Simulation summary

compound & symmetry & system & theory & remark & result & experimental value \\
\hline
Al$_3$Ru$_4$W & I4/mmm & V$_{\mathrm{W}}^{0}$, 32-atom supercell & r2SCAN+D3(BJ) & - & density of electronic states g(E) within roughly 0.4 eV on either side of the Fermi level 0.604 states/eV per atom & - \\
SnBe$_2$SiP$_4$ & I$\bar{4}$ & Cu$_{\mathrm{Be}}$ (site 1 of 2), site fraction 1/10 & HSE06 & - & calculated energy gap between occupied and unoccupied states 0.000 eV & - \\
IrLaMgGe$_2$(100) surface & I$\bar{4}$m2 & t$_{film}$ = 8.3 Å & BEEF-vdW & - & electron work function 3.61 eV & - \\
Zr6C2O & Pnnm & - & SCAN+rVV10 & - & density of electronic states g(E) within roughly 0.4 eV on either side of the Fermi level 0.705 states/eV per atom & - \\
Ga$_2$CuBa(001) surface & Cmcm & t$_{film}$ = 14.2 Å & EV93 & doubtful & density of electronic states g(E) within roughly 0.2 eV on either side of the Fermi level 0.455 states/eV per atom & - \\
RhIr$_2$W & Amm2 & V$_{\mathrm{W}}^{0}$ (site 2 of 2), vs. pure elements, 32 atoms/cell & rMS-RPBEl & doubtful: it includes the strain energy of another functional's geometry & formation energy E$_f$ 2.93 eV & - \\
ZnAgPdBa & R3m & - & PBEsol & - & softest optical mode frequency at q = 0 (negative if unstable) 56.23 cm^-1 & - \\
O1-nickel dioxide & P$\bar{3}$m1 & Ir$_{\mathrm{Ni}}$, site fraction 1/9 & vdW-DF-cx & doubtful: it includes the strain energy of another functional's geometry & energy of substitution 0.71 eV & - \\
tetragonal iron disilicide & - & Ru$_{\mathrm{Si}}$, site fraction 1/16 & MACE-MPA-0 (machine-learned potential) & - & energy of substitution 0.58 eV & - \\
Cu$_2$Ba$_3$Si$_4$ & C2/m & - & r2SCAN-L & doubtful: it includes the strain energy of another functional's geometry & ΔH$_f$ -0.41 eV per atom & - \\
ZrTeHI & R3m & sheet, 2 layers & LDA & doubtful & EA 3.07 eV & - \\
Ba3SrAg4As2Sb2 & Cm & - & MACE-MPA-0 (machine-learned potential) & - & ΔH$_f$ -0.77 eV per atom & - \\
AlCoLa$_2$O$_6$ & R$\bar{3}$ & - & WC & doubtful: it includes the strain energy of another functional's geometry & ΔH$_f$ -2.87 eV per atom & - \\
CdYb$_2$S$_4$ & I4$_1$/amd & V$_{\mathrm{S}}^{0}$, vs. pure elements, 28 atoms/cell & r2SCAN+D4 & doubtful: it includes the strain energy of another functional's geometry & formation energy E$_f$ 1.30 eV & - \\
CaSiN2 & Pna21 & C substituting for N (site 1 of 2), 1 in 16 & HSE06 & doubtful: it includes the strain energy of another functional's geometry & energy of substitution 4.12 eV & - \\
pyrite-type SiN$_2$(001) surface & - & t$_{film}$ = 4.4 Å & PBEsol & - & EA 2.83 eV & - \\
Ag$_2$Sr$_2$Ge(010) surface & C2/c & t$_{film}$ = 6.0 Å & HSE06 & doubtful: it includes the strain energy of another functional's geometry & surface energy 0.68 J m⁻² & - \\
ZnCa$_2$TeO$_6$ & R3 & In$_{\mathrm{Ca}}$ (site 1 of 2), site fraction 1/6 & PBEsol & - & energy of substitution 4.30 eV & - \\
Ra$_2$AsI(11$\bar{2}$0) surface & R$\bar{3}$m & t$_{film}$ = 4.9 Å & PBEsol & - & surface energy 0.41 J m⁻² & - \\
Sn5Si3C4Ge4 & Cm & - & PBEsol & - & volume 18.9 Å^3/atom & - \\
Ga$_7$P$_6$Sb & R3m & V$_{\mathrm{Ga}}^{0}$ (site 6 of 7), 42-atom supercell & PBEsol+D3(BJ) & doubtful: the moment doesn't fit the electron count, so bands are partly filled on this k-mesh & total magnetic moment per cell 0.691 μB; maximum atom-resolved spin moment 0.050 μB & - \\
CuLi$_2$AsS$_4$ & I$\bar{4}$2m & - & r²SCAN & - & calculated widest band gap in the vicinity of the Fermi level 1.125 eV; calculated energy gap between occupied and unoccupied states 1.125 eV & - \\
GaIn$_5$Se$_4$S$_2$ & P3m1 & Ga$_{\mathrm{i}}^{0}$, vs. pure elements, 36 atoms/cell & r2SCAN+D3(BJ) & - & formation energy E$_f$ 1.86 eV & - \\
CuNiMg$_2$ & Fm$\bar{3}$m & - & r²SCAN & - & ΔH$_f$ -0.08 eV per atom & - \\
MgK$_2$GeS$_4$ & C2 & - & WC & doubtful: it includes the strain energy of another functional's geometry & ΔH$_f$ -1.10 eV per atom & - \\
Al$_2$V$_5$(001) surface & C2/m & t$_{film}$ = 19.9 Å & r²SCAN & - & mean NN distance 2.523 Å; film thickness (nucleus to nucleus) 18.36 Å; min. internuclear distance 2.390 Å & - \\
Co$_2$Sc$_2$Si(100) surface & Immm & t$_{film}$ = 3.8 Å & PBEsol & - & electron work function 3.76 eV & - \\
Cu$_2$SiSe$_3$(100) surface & Cmc2$_1$ & t$_{film}$ = 17.2 Å & HISS & doubtful: it includes the strain energy of another functional's geometry & surface energy 0.18 J m⁻² & - \\
Y2Ge5 & Pmmn & (100) surface, 9.7 Å film & r²SCAN & - & surface energy 1.03 J m⁻² & - \\
InTiHfN & P$\bar{3}$m1 & - & HSE12 & - & calculated band gap E$_g$ 0.00 eV & - \\
Pt$_2$SSe$_3$ & P2$_1$/m & nanosheet, 2 monolayers & r2SCAN+D3(BJ) & - & ionization energy 5.44 eV & - \\
tetragonal BiOBr & P4/nmm & - & HSE06+D3(BJ) & - & calculated widest band gap in the vicinity of the Fermi level 3.075 eV; calculated energy gap between occupied and unoccupied states 3.075 eV & band gap 2.83 eV (powder, diffuse reflectance) \\